DFT results

DFT-LDA predicts that YLaAgCu (space group F-43m) (remark: doubtful) has a mean Fermi velocity of 3.268 10⁵ m/s.
r2SCAN+D3(BJ)-ATM gives ordered Sr2Si0.5Ge0.5O4 (space group F222, No. 22) an electron effective mass of 0.42 electron masses.
LAK gives CsTlInNbTe4 (space group I222, No. 23) (remark: doubtful: it includes the strain energy of another functional's geometry) an energy of mixing from CsTl2NbTe4 and CsIn2NbTe4 in the I-42m structure of -4.039 meV/atom.
HSE06 hybrid DFT predicts that YScV2O8 (space group I-4, No. 82) (+1.5% biaxial strain in (001), no Poisson relaxation) has a theoretical band gap of 4.04 eV.
TPSSh predicts that HfZrCl4 (space group Pm) (remark: doubtful: it includes the strain energy of another functional's geometry) has an energy of mixing from ZrCl2 and HfCl2 in the R3m structure of -0.028 meV/atom.
DFT (PBEsol) gives Sb3Ga2PAs4 (space group Imm2) a volume of 26.7 Å³ per atom.
DFT (PBEsol) gives ordered Mg0.2Cd0.8S0.4Te0.6 (space group R3m, No. 160) a formation energy of -0.54 eV per atom.
HSE06 hybrid DFT predicts that Hf2Mn3Fe (space group R-3m, No. 166) has a density of states within about 0.2 eV of the Fermi level of 0.305 states/eV per atom, a spin polarisation near the Fermi level of 54.76 % and a largest spin moment on one atom of 3.819 μB.
r2SCAN meta-GGA gives sodium hydrosulfide (NaHS) (space group I4/m, No. 87) a volume of 17.4 Å³ per atom.
PET-OMat-S (machine-learned potential) gives orthorhombic platinum monogermanide (+3% biaxial strain in (001), no Poisson relaxation) a lowest optical phonon at the zone centre (negative if imaginary) of -26.74 cm⁻¹.
HSE06 hybrid DFT predicts that AsP3 (space group R3, No. 146) has a theoretical band gap of 1.79 eV.
Experiment gives SiO2 (C2221) a volume of 15.08 Å³/atom (diffraction). SCAN+rVV10 gives silica (SiO2) (space group C2221, No. 20) a volume of 14.4 Å³ per atom.
DFT-LDA predicts that Sc3S2 (space group R-3m) has a volume of 18.4 Å³ per atom.
optB86b-vdW gives MgZn2Se3 (space group P3m1, No. 156) a theoretical band gap of 1.42 eV.
MACE-MPA-0+D3(BJ) (machine-learned potential) gives In6NP4As (space group R3, No. 146) a volume of 24.0 Å³ per atom.
DFT-LDA gives Mg4RhAu (space group P4/mmm, No. 123) a formation energy of -0.43 eV per atom.
MACE-MPA-0 (machine-learned potential) gives Mn3ZnN antiperovskite a highest zone-centre vibration of the computed cell of 589.0 cm⁻¹.
r2SCAN meta-GGA predicts that Ni5Li (space group P4/mmm, No. 123) has a lattice constant a of 2.452 Å, a lattice constant c of 10.90 Å, a density of 7.612 g/cm³ and a mean distance to the nearest neighbour of 2.435 Å.
r2SCAN+D3(BJ) gives Cd6HfO8 (space group Fm-3m) (remark: without LO-TO splitting) a highest zone-center phonon of 602 cm⁻¹.
r2SCAN meta-GGA gives Ca2O2Br2Cl (space group Cm, No. 8) a theoretical band gap of 0.00 eV.
r2SCAN meta-GGA predicts that lutetium niobate (LuNbO4) (space group I41/amd, No. 141) (under an applied pressure of 6 GPa) (remark: without LO-TO splitting) has a highest zone-center phonon of 951 cm⁻¹.
TM predicts that Ti4GaN2S (space group P-6m2) (on the lattice of Ti4GaC2S) has a density of states within about 0.2 eV of the Fermi level of 0.525 states/eV per atom.
When unstrained HfO2 (monoclinic, P21/c) is measured, the smallest direct gap is 5.61 eV (powder, 300 K, diffuse reflectance). HSE06 hybrid DFT predicts that cotunnite hafnium oxide (space group Pnma, No. 62) (uniaxially strained by -1% along [010]) has a theoretical smallest direct gap of 4.856 eV.
optB88-vdW predicts that Ge3O4 (space group P21/c, No. 14) has a volume of 13.8 Å³ per atom.
DFT (PBEsol) predicts that VIn2F4 (space group I4/mmm, No. 139) has a magnetic moment of 0.26 μB per atom.
When unstrained BN (zinc blende, F-43m) is measured, the band gap is 6.1 eV (indirect). DFT (PBEsol) gives boron nitride (BN) (space group F-43m, No. 216) (uniaxially strained by +1.2% along [001]) a theoretical band gap of 4.16 eV.
PBEsol+U gives ZnCd3Te4 (space group P3m1) a hole mass (harmonic mean over directions) of 0.168 m_e.
DFT (PBEsol) predicts that InGa2BAs4 (space group Pmm2) has a lowest optical phonon at the zone centre (negative if imaginary) of 46.91 cm⁻¹.
DFT (PBEsol) gives Rh3ZnGa2 (space group P4/mmm, No. 123) an elastic constant C33 of 313.9 GPa, an elastic constant C44 of 102.8 GPa, a Poisson's ratio (Hill average) of 0.307, a longitudinal speed of sound in a polycrystal of 5.594 km/s, a transverse speed of sound in a polycrystal of 2.951 km/s and an elastic Debye temperature of 414.8 K.
MACE-MPA-0 (machine-learned potential) predicts that TaVCrRu (space group P4mm, No. 99) has an elastic constant C44 of 86.66 GPa, a Poisson's ratio (Hill average) of 0.314, a longitudinal speed of sound in a polycrystal of 5.918 km/s, a transverse speed of sound in a polycrystal of 3.081 km/s and an elastic Debye temperature of 424.0 K.
AM05 gives Li3Sn (space group Fm-3m, No. 225) (under an applied pressure of 3 GPa) a volume of 16.1 Å³ per atom.
Measurements on unstrained NiPtF6 (LiSbF6 type, R-3) find a saturation moment per atom of 0.136 μB (4.2 K, magnetization vs 1/H). r2SCAN meta-GGA predicts that NiPtF6 (space group R-3, No. 148) (+1.5% biaxial strain in (10-10), no Poisson relaxation) has a magnetic moment of 0.25 μB per atom.